Calculated properties

SbNTe (P21/c), +2% biaxial strain in the (001) plane by GW (G₀W₀@r2SCAN) → calculated Eg^dir 1.695 eV
ordered Cd0.5Mg0.5Te (P4/mmm, #123) by WC → density of electronic states g(E) within roughly 0.2 eV on either side of the Fermi level 0.336 states/eV per atom, average vF 3.947 10⁵ m/s
Ba2GeSiN4 (I-4) by PBEsol → formation energy from the elements -0.90 eV atom⁻¹
Cs3SO4H (P-43m, #215), on the lattice of Cs3SO4F by HSE06 (remark: without LO-TO splitting) → highest Γ-point phonon frequency 1108 cm⁻¹
TaNi5 (F-43m, #216), +1.2% uniaxial strain along [111] by HSEsol → volume 11.2 Å³/atom
Fe5Ni (P4/mmm, #123), +1.5% uniaxial strain along [001] by PET-OMat-S (machine-learned potential) (remark: not the ground state) → strain energy 1.418 meV per atom, stress along the uniaxial loading direction (positive for tension) 2.814 GPa
hexagonal lithium iodate by AM05 → volume 13.2 Å³/atom; vs measured: volume = 13.44 Å³/atom (diffraction)
ZnAlBO4 (I-4, #82) by PBEsol → B0 153 GPa
Ni3PtAu4 (R-3m, #166) by EAM (force field) → modulus of rigidity (Hill average) 41.63 GPa, Young's modulus E in the Hill approximation 115.2 GPa, c11 235.6 GPa, c12 137.9 GPa, c13 126.0 GPa, c33 235.0 GPa
ordered Sc0.4In0.4Al0.2N (R3m, #160) by r2SCAN → theoretical density 6.140 g/cc, average nearest-neighbor distance 2.216 angstrom, unit-cell edge length a 3.180 angstrom, cell parameter along the c axis 38.59 angstrom, average of the 6 shortest interatomic distances from the In site 2.303 angstrom
SnAu2InSb2 (P-4m2, #115) by AM05 (remark: doubtful) → density of electronic states g(E) within roughly 0.2 eV on either side of the Fermi level 0.525 states/eV per atom
Au2CdSnTe4 (I-42m, #121) by PBEsol → density of electronic states g(E) within roughly 0.2 eV on either side of the Fermi level 0.141 states/eV per atom
Zr3Te (Pm-3m, #221) by PBEsol (remark: doubtful) → average vF 3.612 10⁵ m/s
AgSnSb (F-43m), +1.5% uniaxial strain along [001] by r2SCAN+rVV10 → calculated E_gap 0.00 eV
Pd3Al (I4/mcm) by WC → density of electronic states g(E) within roughly 0.4 eV on either side of the Fermi level 0.573 states/eV per atom
hcp elemental sodium by LDA → density of electronic states g(E) within roughly 0.4 eV on either side of the Fermi level 0.436 states/eV per atom
Si2CN4 (Aea2, #41), +1% biaxial strain in the (001) plane by r2SCAN+D4 → volume 13.3 Å³/atom
NaSrZnBi (Imm2) by r2SCAN+D4 → volume 29.4 Å³/atom
ordered Zn0.5Cd0.5S0.5Se0.5 (Cm, #8), +1% biaxial strain in the (001) plane by PBEsol (remark: without LO-TO splitting) → highest Γ-point phonon frequency 297 cm⁻¹
Ge4SSeTe2 (R3m), -1.5% biaxial strain in the (0001) plane by PBEsol → strain energy 3.661 meV per atom, mean biaxial stress (tension positive) -1.702 GPa
cubic cadmium(II) selenide (F-43m, #216) by PET-OMat-S (machine-learned potential) → volume 29.9 Å³/atom; vs measured: CdSe (P63mc): volume = 28.05 Å³/atom (diffraction)
Ga2AlNP2 (P3m1), +1% biaxial strain in the (0001) plane by PBEsol (remark: without LO-TO splitting) → highest Γ-point phonon frequency 673 cm⁻¹
BeMg4SSe4 (R3m, #160) by r2SCAN → theoretical density 3.182 g/cc, average nearest-neighbor distance 2.433 angstrom, unit-cell edge length a 4.045 angstrom, cell parameter along the c axis 50.17 angstrom, average of the 4 shortest interatomic distances from the Mg site 2.519 angstrom
cubic Laves phase TaCo2 by PBEsol+SOC → net magnetization 0.22 μB/atom
GaAl2BN4 (I-4, #82), at 3 GPa by HSE06 → calculated E_gap 4.37 eV
In4GeO8 (C2/m, #12) by PBEsol → lowest Γ-point phonon frequency excluding acoustic modes (imaginary reported as negative) 50.79 cm⁻¹, mean high-frequency relative permittivity 4.745, n_avg (long-wavelength limit, mean over directions) 2.178
Ti2MoGe2 (C2/m, #12) by r2SCAN+SOC → volume 16.3 Å³/atom
CoPtCu10 (C2/m, #12) by PBEsol → density of electronic states g(E) within roughly 0.4 eV on either side of the Fermi level 0.581 states/eV per atom, spin polarisation near the Fermi level -42.82 %, maximum local spin moment 1.349 μB
SrHfF6 (Fm-3m) by r2SCAN (remark: doubtful: two programs disagree under PBEsol) → formation energy from the elements -4.13 eV atom⁻¹
CsInCl2 (C2/c, #15) by r2SCAN (remark: without LO-TO splitting) → highest Γ-point phonon frequency 163 cm⁻¹
Cs2KRhH6 (Fm-3m) by PBEsol → effective mass of electrons 0.81 m0
ScTa3 (P63/mmc, #194) by PBEsol → density of electronic states g(E) within roughly 0.2 eV on either side of the Fermi level 1.192 states/eV per atom